NbNiCo₄ [F-43m], keeping the NbRhCo₄ lattice by LDA (VWN) → magnetic moment 0.63 μ_B/atom
Mn2GaB6 [R-3m], on the lattice of Al2GaB6 by r²SCAN+rVV10 → magnetic moment 0.78 μ_B/atom
GdScCu2O2Te2 [P4mm] by r2SCAN → magnetic moment 0.88 μ_B/atom
Mn₂FeSn [F-43m] by LDA → magnetic moment 1.96 μ_B/atom; vs expt.: Mn2FeSn (alloy, P63/mmc): saturation moment per atom 1.045 μB (5 K, neutron powder diffraction)
La₆MnZnN₂ [I4/mmm] by HSE06 → magnetic moment 0.21 μ_B/atom
Cs₂KMoBrF₅ [I4mm], +3% (001) biaxial strain by HSE06 → magnetic moment 0.30 μ_B/atom
MnIrCoGe [F-43m], at 6 GPa by HSE06 → magnetic moment 1.28 μ_B/atom
CoPbF₆ [R-3] by PBEsol → magnetic moment 0.42 μ_B/atom
V₃GaO₈ [Cm] by LDA → magnetic moment 0.17 μ_B/atom
Ca₂NiN₂ [I4/mmm] by HSE06 → magnetic moment 0.00 μ_B/atom
Co₄PtNi [P6/mmm], at 3 GPa by r²SCAN+rVV10 → magnetic moment 1.51 μ_B/atom
Y3Co2Ga [P4/mmm] by AM05 (remark: doubtful) → magnetic moment 0.15 μ_B/atom
NiY₂GeO₆ [R-3] by PBEsol → magnetic moment 0.20 μ_B/atom
LaBiRuAlO₆ [R3], at 6 GPa by r2SCAN → magnetic moment 0.10 μ_B/atom
CaPr₂S₃ [P-3m1] by r2SCAN → magnetic moment 0.88 μ_B/atom
TiRuAl₂ [Fm-3m], keeping the TiAgAl₂ lattice by r2SCAN → magnetic moment 0.16 μ_B/atom
Fe₉Zn₂Cd [Cmmm] by rev-vdW-DF2 (remark: doubtful) → magnetic moment 0.77 μ_B/atom
triiron silicide [Fm-3m] by r²SCAN+SOC → magnetic moment 1.66 μ_B/atom; vs expt.: saturation moment per atom 1.2 μB (saturation magnetization)
Sc₃CoIn₂ [P4/mmm], -2.4% (110) biaxial strain by LDA → magnetic moment 0.00 μ_B/atom
Co2Ni3Ag [P4/mmm], +1.5% biaxial strain in the (001) plane by rVV10 → magnetic moment 0.87 μ_B/atom
BaNiZnBr₆ [P312] by PBEsol+SOC → magnetic moment 0.22 μ_B/atom
dimanganese nitride [Pnnm] by HSE06 → magnetic moment 2.07 μ_B/atom
Co₁₀SiGe [C2/m] by PBEsol+SOC → magnetic moment 1.05 μ_B/atom
MnHgSeTe [P3m1] by PBEsol (remark: not the ground state) → magnetic moment 1.23 μ_B/atom